hexagonal In2BN3 [P63mc] was studied in r²SCAN, where its electron effective mass equals 0.11 mₑ.
orthorhombic ordered Sn0.25Si0.75O2 [Pmm2] (uniaxial [001] strain of +1%) was studied in PBE, where its electron effective mass equals 0.33 mₑ.
rhombohedral K4HgP2 [R-3m] was studied in PBE, where its frequency of the lowest Γ-point optical mode (negative values denote imaginary frequencies) equals 49.63 cm-1.
Within PBEsol, galena (lead monosulfide) [Fm-3m] is found to have a volume per atom of 25.7 Å3/atom. When PbS (Fm-3m) is measured, the volume is 26.06 Å³/atom (250 K, diffraction).
Within PBE, rhombohedral LiNbS3 [R3c] is found to have a volume per atom of 19.7 Å3/atom.
hexagonal Au3Cu3Sn2 [P-6m2] was studied in revPBE+SOC, where its electronic density of states near the Fermi level (within about 0.2 eV) equals 0.274 states/eV per atom.
trigonal GaVC2 [P3m1] ((0001) in-plane biaxial strain of -1%) was studied in PBE, where its strain perpendicular to the (0001) plane equals 0.819 %.
Within r²SCAN, a sheet of GaS (remark: without LO-TO splitting) is found to have a highest Γ-point phonon frequency of 374 cm-1.
Within PBEsol, monoclinic ordered Hf0.25Zr0.75O2 [C2/m] (uniaxial [010] strain of -3%) is found to have an a-axis length of 9.783 Å, a b-axis length of 6.270 Å, a cell length c of 4.893 Å, a volumetric mass density of 6.419 g/cc, a mean nearest-neighbour (NN) spacing of 2.070 Å and a minimum first-shell coordination distance d_min of O of 2.060 Å.
Within MACE-MPA-0 (machine-learned potential), orthorhombic YSc3AlInN6 [Pmm2] (uniaxial [100] strain of +0.8%) is found to have a volume per atom of 11.9 Å3/atom.
hexagonal BaPt5 [P6/mmm] ((0001) in-plane biaxial strain of -1.5%) was studied in r²SCAN, where its volume per atom equals 19.1 Å3/atom.
SnGeSi2O8 [Cmm2] (-2% biaxial strain in the (001) plane) was studied in PBEsol, where its hole conductivity effective mass (directional harmonic mean) equals 1.329 mₑ, its strain energy equals 10.41 meV/atom and its average in-plane normal stress (+ tensile, − compressive) equals -9.125 GPa.
rhombohedral HfSnO4 [R-3m] was studied in HSE06, where its calculated electronic band gap equals 3.42 eV.
Within PBE, Sc2InN3 [P-3m1] (+1% biaxial strain in the (0001) plane) is found to have a calculated electronic band gap of 1.13 eV.
NbMoS4 [P-6m2] (+1% uniaxial strain along [1-100]) was studied in LDA, where its electronic density of states near the Fermi level (within about 0.2 eV) equals 0.427 states/eV per atom.
Within r²SCAN, Au3In2Ag [C2/m] (at 6 GPa) (remark: doubtful: two programs disagree under PBEsol) is found to have a volume per atom of 18.4 Å3/atom.
Within HSE06, cubic perovskite caesium cadmium fluoride [Pm-3m] (cell parameters taken from CsHgF3) is found to have a calculated electronic band gap of 5.25 eV.
Within PET-MAD-S 1.6 (machine-learned potential), tetragonal ordered Ga0.2Sc0.8N [I4/m] (remark: without LO-TO splitting) is found to have a highest Γ-point phonon frequency of 576 cm-1.
B2 nickel monoaluminide [Pm-3m] was studied in rev-vdW-DF2, where its electronic density of states near the Fermi level (within about 0.2 eV) equals 0.413 states/eV per atom, its Fermi velocity averaged over the Fermi surface equals 7.410 10⁵ m/s, its modulus of rigidity (Hill average) equals 70.17 GPa, its Young's modulus (Voigt–Reuss–Hill average) equals 183.8 GPa, its C11 equals 203.9 GPa and its C12 equals 139.8 GPa. Experiment gives it a shear modulus of 70 GPa (single crystal, aggregate average of measured single-crystal constants), a Young's modulus of 206 GPa (B2), a C11 of 199 GPa and a C12 of 143.2 GPa (B2).
BaSrZr2O6 [I-42m] was studied in PBEsol, where its volumetric mass density equals 5.903 g/cc, its mean nearest-neighbour (NN) spacing equals 2.211 Å, its a-axis length equals 5.814 Å, its cell length c equals 8.377 Å and its mean Zr-site bond distance (CN = 6) equals 2.094 Å.
Within r²SCAN, lanarkite (Pb2SO5) is found to have an ε(0) of 24.7.
Within PBEsol, cubic TiAl3N4 [P-43m] (under 4 GPa pressure) is found to have a volume per atom of 10.7 Å3/atom.
rhombohedral CaZnFe4O8 [R3m] was studied in rigid-ion Morse (force field), where its volume per atom equals 10.9 Å3/atom.
wurtzite aluminium arsenide ((0001) in-plane biaxial strain of +3%) was studied in PBEsol, where its strain perpendicular to the (0001) plane equals -1.397 %.